trigonal Cs<sub>3</sub>SrCd<sub>2</sub>F<sub>9</sub> in P-3m1, trigonal by HSE06 → calculated smallest direct gap 6.43 eV, calculated E<sub>gap</sub> with SO coupling 6.42 eV
Ba4Ga(CN2)N3 in P21/c by HSE06 → calculated smallest direct gap 2.56 eV, calculated E<sub>gap</sub> with SO coupling 2.52 eV
tetragonal NaReO<sub>2</sub>F<sub>4</sub> in P-42<sub>1</sub>m, tetragonal by HSE06 → calculated smallest direct gap 5.05 eV, calculated E<sub>gap</sub> with SO coupling 4.93 eV, calculated smallest same-k valence-to-conduction gap with SOC 4.93 eV
monoclinic Zn<sub>2</sub>NiWO<sub>6</sub> in P2<sub>1</sub>/c, monoclinic by HSE06 → calculated smallest direct gap 3.67 eV, calculated E<sub>gap</sub> with SO coupling 3.52 eV
trigonal HgGeS in P3m1, trigonal by GW (G0W0 from r²SCAN) → calculated smallest direct gap 2.16 eV, quasiparticle weight at the valence band maximum 0.76, Z<sub>CBM</sub> 0.79, calculated E<sub>gap</sub> with SO coupling 1.27 eV, calculated smallest same-k valence-to-conduction gap with SOC 2.09 eV
monoclinic CHLiO<sub>2</sub> in C2/c, monoclinic by HSE06 → calculated smallest direct gap 6.91 eV, calculated E<sub>gap</sub> with SO coupling 6.88 eV
orthorhombic KSr<sub>2</sub>OsO<sub>5</sub> in Immm, orthorhombic by r2SCAN → calculated smallest direct gap 1.36 eV, calculated E<sub>gap</sub> with SO coupling 1.16 eV
monoclinic Sc<sub>2</sub>NiPdSb<sub>2</sub> in Pm, monoclinic by HSE06 → calculated smallest direct gap 0.34 eV, calculated E<sub>gap</sub> with SO coupling 0.19 eV, calculated smallest same-k valence-to-conduction gap with SOC 0.29 eV
rhombohedral Na<sub>4</sub>HgBi<sub>2</sub> in R-3m, rhombohedral by HSE06 → calculated smallest direct gap 0.77 eV, calculated E<sub>gap</sub> with SO coupling 0.00 eV
hexagonal MoTe<sub>2</sub> in P6<sub>3</sub>mc, hexagonal by HSE06 → calculated smallest direct gap 1.43 eV, calculated E<sub>gap</sub> with SO coupling 1.21 eV, calculated smallest same-k valence-to-conduction gap with SOC 1.21 eV [measured: MoTe2 (2H, P63/mmc): band gap 1.0 eV; MoTe2 (P63/mmc): smallest direct gap 1.03 eV (room-temperature photoluminescence)]
monoclinic Rb<sub>3</sub>Sb<sub>2</sub>Br<sub>9</sub> in P2<sub>1</sub>/c, monoclinic by HSE06 → calculated smallest direct gap 2.81 eV, calculated E<sub>gap</sub> with SO coupling 2.55 eV, calculated smallest same-k valence-to-conduction gap with SOC 2.55 eV [measured: Rb3Sb2Br9 (P-3m1): optical gap 2.48 eV (at an unstated temperature); Rb3Sb2Br9 (trigonal): optical gap 2.48 eV]
Na2SiP2 in Ibam by HSE06 → calculated smallest direct gap 2.03 eV, calculated E<sub>gap</sub> with SO coupling 1.57 eV
K3LiRhO4 in C2/c by HSE06 → calculated smallest direct gap 2.78 eV
monoclinic C<sub>6</sub>H<sub>8</sub>Cl<sub>2</sub>CuN<sub>2</sub> in C2/m, monoclinic by HSE06 → calculated smallest direct gap 3.34 eV
rhombohedral Ba<sub>2</sub>BiNbO<sub>6</sub> in R-3, rhombohedral by GW (G0W0 from r²SCAN) → calculated smallest direct gap 3.47 eV, quasiparticle weight at the valence band maximum 0.77, Z<sub>CBM</sub> 0.79, calculated E<sub>gap</sub> with SO coupling 3.08 eV, calculated smallest same-k valence-to-conduction gap with SOC 3.12 eV [measured: Ba2BiNbO6 (double perovskite, R-3): smallest direct gap 3.24 eV (film, UV-vis transmission and reflection), band gap 2.8 eV (film, 300 K, UV-vis-NIR absorption)]
cubic SrMnO<sub>3</sub> by HSE06 → calculated smallest direct gap 1.91 eV [measured: SrMnO3 (4H hexagonal perovskite, P63/mmc): band gap 2.5 eV (film, UV-Vis transmission)]
cubic Sr<sub>2</sub>AlRhO<sub>6</sub> in Fm-3m, cubic by HSE06 → calculated smallest direct gap 1.15 eV
UBr3F in #12 by HSE06 → calculated smallest direct gap 3.11 eV
vacancy-ordered double perovskite Rb<sub>2</sub>TeBr<sub>6</sub> in Fm-3m, cubic by HSE06 → calculated smallest direct gap 2.76 eV, calculated E<sub>gap</sub> with SO coupling 2.33 eV, calculated smallest same-k valence-to-conduction gap with SOC 2.64 eV [measured: optical gap 2.0 eV (300 K, diffuse reflectance)]
SmCdB5O10 in P21/c by HSE06 (remark: 4f levels left out) → calculated smallest direct gap 6.61 eV
zincblende AgI by HSE06 → calculated smallest direct gap 2.50 eV, calculated E<sub>gap</sub> with SO coupling 2.22 eV, calculated smallest same-k valence-to-conduction gap with SOC 2.22 eV [measured: band gap 2.8 eV (zincblende), band gap 2.82 eV (sphalerite, 300 K, direct)]
triclinic C<sub>20</sub>H<sub>16</sub>F<sub>8</sub>I<sub>4</sub>O<sub>4</sub> in P-1, triclinic by HSE06 → calculated smallest direct gap 4.72 eV, calculated E<sub>gap</sub> with SO coupling 4.66 eV, calculated smallest same-k valence-to-conduction gap with SOC 4.68 eV
cubic HfFeIrGa in F-43m, cubic by HSE06 → calculated smallest direct gap 0.73 eV
orthorhombic C<sub>8</sub>H<sub>9</sub>BrO<sub>2</sub> in Pnma, orthorhombic by HSE06 → calculated smallest direct gap 4.76 eV, calculated E<sub>gap</sub> with SO coupling 4.54 eV
triclinic MnTa<sub>3</sub>(PO<sub>4</sub>)<sub>6</sub> in P1, triclinic by HSE06 → calculated smallest direct gap 3.09 eV, calculated E<sub>gap</sub> with SO coupling 3.04 eV
Nb9O21(PO4) in I-4 by GW (G0W0 from r²SCAN) → calculated smallest direct gap 4.13 eV, quasiparticle weight at the valence band maximum 0.74, Z<sub>CBM</sub> 0.79, calculated E<sub>gap</sub> with SO coupling 4.01 eV, calculated smallest same-k valence-to-conduction gap with SOC 4.12 eV
trigonal Mg<sub>3</sub>O(OH)<sub>4</sub> in P-3m1, trigonal by HSE06 → calculated smallest direct gap 5.84 eV, calculated E<sub>gap</sub> with SO coupling 5.83 eV
Cs2Pb2ICl5 in Amm2 by HSE06 → calculated smallest direct gap 2.75 eV, calculated E<sub>gap</sub> with SO coupling 1.58 eV, calculated smallest same-k valence-to-conduction gap with SOC 1.58 eV
monoclinic PbLa<sub>2</sub>Br<sub>8</sub> in C2/m, monoclinic by HSE06 → calculated smallest direct gap 3.80 eV, calculated E<sub>gap</sub> with SO coupling 3.34 eV, calculated smallest same-k valence-to-conduction gap with SOC 3.38 eV
C11H16N2O2S in P-1 by HSE06 → calculated smallest direct gap 4.36 eV, calculated E<sub>gap</sub> with SO coupling 4.29 eV
orthorhombic MgSi<sub>2</sub>B<sub>12</sub> in Pnma, orthorhombic by HSE06 → calculated smallest direct gap 2.73 eV, calculated E<sub>gap</sub> with SO coupling 2.64 eV
triclinic CaPa(PO<sub>4</sub>)<sub>2</sub> in P-1, triclinic by HSE06 → calculated smallest direct gap 3.11 eV